DFT results

According to PBEsol, orthorhombic Sr₂HfSnO₆ (strontium hafnium tin oxide) (space group Pmna) has an average volume per atom of 13.4 A^3/atom.
According to PBE+D3(BJ), monoclinic SnSSe (space group Pm) has an average volume per atom of 24.1 A^3/atom.
According to r2SCAN, monoclinic NaOH has an average volume per atom of 10.3 A^3/atom. Measurements on it find a volume of 10.98 Å³/atom (diffraction).
According to PBEsol, tetragonal ReWMo₂O₁₂ (rhenium tungsten molybdenum oxide) (space group I4mm) has an average volume per atom of 13.7 A^3/atom.
According to PBE, CuAu-ordered In₀.₅Ga₀.₅Sb (space group P4̄m2) has an average volume per atom of 33.2 A^3/atom.
According to PET-OMAD-S (machine-learned potential), monoclinic Ti-Nb-Al compound TiNbAl₆ (space group C2/m) has an average volume per atom of 15.6 A^3/atom.
According to PET-OMat-S (machine-learned potential), orthorhombic PdNiGeSi (space group Pmc2₁) has an average volume per atom of 14.3 A^3/atom.
At the PBEsol level, tetragonal LaNbO₄ shows an average volume per atom of 14.0 A^3/atom. In experiments on LaNbO4 (C2/c), the volume is 13.95 Å³/atom (diffraction).
According to SevenNet-0 (machine-learned potential), rhombohedral AgCrS₂ (silver chromium sulfide) (space group R3m) has an average volume per atom of 18.5 A^3/atom. In experiments on it, the volume is 18.11 Å³/atom (diffraction).
At the PBE+D3(BJ) level, Cd2SO (space group P-4m2) shows an average volume per atom of 20.5 A^3/atom.
At the rigid-ion Morse (force field) level, tetragonal ZrSnGeSiO₈ (space group I4̄) shows an average volume per atom of 10.3 A^3/atom.
At the PET-OMat-S (machine-learned potential) level, cubic ordered GaAs₀.₇₅P₀.₂₅ (space group P4̄3m) shows an average volume per atom of 23.1 A^3/atom.